Relaxed structures from a DFT study of interstitial Mo in Sb2S3 (Pnma)

They can include metastable forms and reference structures, such as a clean host or a free molecule. Learned potentials proposed many of the starting structures, and made any amorphous part.

A periodic cell (MoS36Sb24, charge -1, net moment 3 μB), relaxed in DD-RSH-CAM:
61
Lattice="0 0 -11.2231 0 -11.4668 0 -11.522 0 0" pbc="T T T"
Sb -7.651 -10.195 -11.203
Sb -3.994 -10.225 -11.132
Sb -5.83 -6.501 -10.392
Sb -2.144 -6.865 -10.267
Sb -9.539 -6.803 -10.338
S -5.778 -1.518 -10.278
S -9.629 -1.419 -10.224
S -1.938 -1.425 -10.21
S -9.639 -9.107 -9.569
S -1.977 -9.108 -9.362
S -5.87 -9.688 -9.347
Sb -7.723 -2.576 -9.038
Sb -3.838 -2.569 -9.013
Sb -0.022 -2.523 -8.96
S -11.492 -6.214 -8.661
S -7.673 -6.142 -8.638
S -4.055 -6.14 -8.607
Mo -5.928 -7.773 -7.948
S 0.001 -0.515 -7.453
S -7.643 -0.625 -7.441
S -3.864 -0.601 -7.427
Sb -11.472 -8.203 -7.111
Sb -8.236 -9.077 -6.813
Sb -3.53 -8.882 -6.833
S -9.593 -3.406 -6.691
S -1.914 -3.416 -6.717
S -5.748 -3.484 -6.633
S -1.969 -7.158 -6.012
S -9.562 -7.129 -5.932
Sb -9.594 -1.141 -5.768
S -5.672 -7.02 -5.661
Sb -1.927 -1.194 -5.711
Sb -5.74 -1.244 -5.614
Sb -3.913 -4.616 -4.963
Sb -7.661 -4.583 -4.936
Sb -0.004 -4.521 -4.919
S -3.937 -9.954 -4.551
S -7.663 -9.904 -4.46
S -0.074 -9.802 -4.513
S -7.678 -2.294 -3.953
S -3.834 -2.292 -3.973
S -0.003 -2.261 -4.006
Sb -5.763 -8.629 -3.353
S -1.873 -5.15 -3.177
S -9.625 -5.117 -3.175
S -5.758 -5.109 -3.169
Sb -9.731 -8.775 -3.145
Sb -1.906 -8.821 -3.103
S -9.708 -10.866 -1.838
S -1.966 -10.886 -1.793
S -5.748 -10.743 -1.767
Sb -1.86 -3.16 -1.671
Sb -9.626 -3.106 -1.68
Sb -5.729 -3.074 -1.68
S -0.093 -7.979 -1.111
S -7.679 -7.946 -0.941
S -3.906 -7.936 -0.783
S -7.691 -4.161 -0.465
S -11.489 -4.224 -0.383
S -3.782 -4.207 -0.445
Sb -0.022 -10.236 -0.137

A periodic cell (MoS36Sb24), relaxed in r2SCAN+rVV10 with forces of up to 0.16 eV/Å left:
61
Lattice="0 0 -11.2231 0 -11.4668 0 -11.522 0 0" pbc="T T T"
Sb -0.001 -10.119 -11.095
Sb -2.052 -6.856 -10.378
Sb -9.51 -6.809 -10.372
Sb -5.784 -6.546 -10.329
S -5.808 -1.529 -10.256
S -9.639 -1.404 -10.237
S -1.991 -1.415 -10.232
S -9.676 -9.129 -9.572
S -1.857 -9.132 -9.5
S -5.795 -9.876 -8.965
Sb -7.758 -2.618 -9.041
Sb -3.862 -2.641 -9.032
Sb -0.047 -2.519 -8.974
S -11.504 -6.169 -8.666
S -7.592 -6.255 -8.567
S -4.032 -6.22 -8.549
Mo -5.779 -7.997 -7.946
S -0.032 -0.473 -7.473
S -7.698 -0.626 -7.441
S -3.893 -0.638 -7.449
Sb -11.509 -8.151 -7.115
Sb -3.341 -9.103 -6.863
Sb -8.202 -9.069 -6.815
S -9.649 -3.415 -6.685
S -1.924 -3.411 -6.697
S -5.784 -3.477 -6.626
S -1.973 -7.159 -5.948
S -9.545 -7.124 -5.9
S -5.77 -6.951 -5.695
Sb -9.635 -1.15 -5.725
Sb -1.948 -1.139 -5.737
Sb -5.793 -1.226 -5.609
Sb -7.695 -4.553 -4.921
Sb -3.895 -4.548 -4.925
Sb -0.031 -4.528 -4.903
S -3.984 -9.875 -4.556
S -7.612 -9.851 -4.496
S -0.038 -9.901 -4.372
S -0.028 -2.252 -3.959
S -7.726 -2.238 -3.924
S -3.854 -2.236 -3.931
Sb -5.777 -8.28 -3.6
Sb -1.941 -8.756 -3.17
Sb -9.685 -8.708 -3.153
S -9.645 -5.16 -3.135
S -1.912 -5.163 -3.138
S -5.788 -5.086 -3.141
S -5.776 -10.8 -1.894
S -9.536 -10.862 -1.827
S -2.064 -10.888 -1.835
Sb -9.651 -3.125 -1.657
Sb -1.886 -3.137 -1.649
Sb -5.763 -3.041 -1.608
S -0.052 -7.925 -1.073
S -7.687 -7.877 -0.94
S -3.877 -7.894 -0.869
S -7.71 -4.205 -0.412
S -3.817 -4.227 -0.421
Sb -3.914 -10.283 -0.254
Sb -7.663 -10.239 -0.27
S 0 -4.248 -0.345

A periodic cell (MoS36Sb24, charge -3, atomic moments summing to 0.9 μB), relaxed in r2SCAN+rVV10:
61
Lattice="0 0 -11.2231 0 -11.4668 0 -11.522 0 0" pbc="T T T"
Sb -6.889 -9.953 -11.164
Sb -5.997 -6.726 -10.964
Sb -1.942 -6.957 -10.453
Sb -9.744 -6.924 -10.498
Mo -4.457 -8.825 -10.413
S -5.872 -1.545 -10.088
S -1.951 -1.525 -10.078
S -9.698 -1.389 -10.144
S -2.089 -9.266 -9.605
S -9.607 -9.178 -9.556
S -3.987 -6.602 -8.922
S -7.607 -6.332 -8.888
Sb -11.519 -2.62 -8.877
Sb -7.819 -2.605 -8.886
S -0.052 -6.222 -8.789
Sb -3.882 -2.676 -8.83
S -5.67 -9.679 -8.458
S -7.807 -0.601 -7.36
S -3.857 -0.64 -7.361
S -0.032 -0.594 -7.356
Sb -7.456 -8.275 -7.329
Sb -3.731 -8.379 -7.038
Sb -0.03 -8.214 -6.914
S -5.834 -3.46 -6.606
S -1.956 -3.467 -6.58
S -9.631 -3.489 -6.486
S -5.645 -7.125 -5.936
S -1.92 -6.941 -5.856
S -9.817 -6.958 -5.8
Sb -5.854 -1.17 -5.672
Sb -1.951 -1.208 -5.561
Sb -9.732 -1.139 -5.553
S -11.405 -10.055 -4.832
Sb -11.448 -4.648 -4.841
Sb -7.682 -4.552 -4.784
S -7.712 -10.039 -4.707
Sb -3.779 -4.565 -4.728
S -3.903 -9.977 -4.647
S -0.077 -2.263 -3.868
S -7.682 -2.286 -3.815
S -3.872 -2.258 -3.842
Sb -9.66 -9.012 -3.439
Sb -5.813 -8.878 -3.405
Sb -2.135 -8.861 -3.097
S -9.623 -5.123 -3.028
S -5.772 -5.144 -3.019
S -1.941 -5.139 -2.996
S -5.852 -11.102 -2.095
S -9.601 -10.99 -1.876
S -1.923 -10.996 -1.937
Sb -9.679 -3.008 -1.589
S -3.854 -7.91 -1.455
Sb -5.777 -3.086 -1.522
Sb -1.953 -3.09 -1.495
S -7.745 -7.914 -1.255
S -11.516 -8.052 -1.07
Sb -3.952 -11.22 -0.372
S -3.841 -4.237 -0.273
S -0.001 -4.211 -0.3
S -7.793 -4.139 -0.345
Sb -11.232 -10.321 -0.091

A periodic cell (MoS36Sb24, charge -4, atomic moments summing to 1.6 μB), relaxed in r2SCAN+rVV10:
61
Lattice="0 0 -11.2231 0 -11.4668 0 -11.522 0 0" pbc="T T T"
Sb -3.848 -10.212 -11.215
S -6.003 -1.387 -10.478
Sb -5.785 -6.837 -10.447
Sb -9.723 -6.822 -10.283
Sb -1.839 -5.87 -10.151
S -9.562 -1.381 -10.186
S -1.918 -1.333 -9.909
S -5.821 -9.151 -9.653
S -1.946 -9.207 -9.729
S -9.704 -9.168 -9.601
Sb -7.639 -2.69 -9.286
Sb -3.359 -3.521 -9.22
Sb -11.429 -2.632 -9.078
S -7.745 -6.234 -8.762
S -4 -6.225 -8.703
S -11.482 -6.175 -8.551
Mo -2.108 -11.03 -8.022
S -4.42 -0.2 -7.845
S -11.408 -0.508 -7.491
S -7.666 -0.658 -7.318
Sb -3.717 -9.096 -6.82
Sb -0.403 -9.009 -6.806
Sb -7.714 -8.242 -6.821
S -9.646 -3.456 -6.53
S -5.645 -3.496 -6.521
S -1.866 -3.428 -6.547
S -2 -7.324 -5.934
S -9.483 -6.986 -5.752
S -5.952 -6.928 -5.772
Sb -5.644 -1.088 -5.849
Sb -1.674 -1.019 -5.738
Sb -9.3 -1.262 -5.448
Sb -7.524 -4.919 -4.906
Sb -11.403 -4.631 -4.907
Sb -3.82 -4.507 -4.849
S -7.71 -9.936 -4.644
S -3.901 -10.127 -4.495
S -0.083 -10.103 -4.506
S -7.678 -2.262 -3.798
S -3.736 -2.304 -3.759
S -11.369 -2.444 -3.627
Sb -9.598 -8.824 -3.223
Sb -5.816 -8.796 -3.199
Sb -1.95 -8.863 -3.11
S -9.53 -5.286 -3.018
S -5.736 -5.154 -3.044
S -1.861 -5.2 -3.009
S -9.606 -10.98 -1.929
S -5.837 -10.931 -1.9
Sb -1.837 -3.031 -1.891
S -1.981 -10.99 -1.822
Sb -9.528 -3.119 -1.818
Sb -5.841 -2.95 -1.532
S -0.063 -8.081 -1.246
S -7.748 -8.042 -1.248
S -3.888 -8.044 -1.193
S -3.891 -4.168 -0.42
S -7.585 -4.293 -0.297
S -11.467 -4.055 -0.273
Sb -7.686 -10.319 -0.18
Sb -0.037 -10.23 -0.033
